Q: What does PBE+U give for Cr2KF6 (Cm)?
A: The formation energy per atom is -3.01 eV per atom.

Q: What does HSE06 give for Ag2Rb6OS (Fm-3m)?
A: The theoretical Eg (direct) is 1.59 eV.

Q: What does r2SCAN+U fit to orders give for MoFe4Li3O8 (C2/m) (transition: Curie)?
A: The Curie–Weiss temperature ΘCW from exchange parameters fitted to magnetic orderings is 52 K.

Q: What does HSE06 give for CmBO3 (P2_1/m)?
A: The atomic volume is 12.1 Å3/atom.

Task: estimate the r2SCAN result for Cu2ThP2 (P-3m1).
Answer: net spin moment 0.00 μB/atom

Q: What does r2SCAN give for Cr3SbS6 (R3)?
A: The density is 4.12 g/cm3, the decomposition energy ΔEd (compound minus competing phases) is 98 meV per atom, the E_coh is 3.84 eV per atom and the D(EF) is 0.08 per eV per atom.

Q: What does PBE give for GaBaSiH (P3m1)?
A: The net spin moment is 0.00 μB/atom.

Q: What does r2SCAN+D4 give for SiH2S (P2_1/c)?
A: The formation energy per atom is -0.28 eV per atom.

Task: estimate the PBEsol result for VCu2CsSe4 (Ama2).
Answer: density 5.09 g/cm3

Q: What does vdW-DF-cx give for HgPdSe2 (C2/m)?
A: The atomic volume is 22.6 Å3/atom.

Task: estimate the r2SCAN+U result for Tl2Fe2Cr2O11 (R3m).
Answer: formation energy per atom -1.37 eV per atom

Experimentally, SrSb2O6 (P-31m) has a band gap of 5.0 eV (powder, optical).
Q: What does GW (G0W0 from r2SCAN) give for PbSb2O6-type SrSb2O6 (start: r²SCAN)?
A: The theoretical bandgap is 5.70 eV.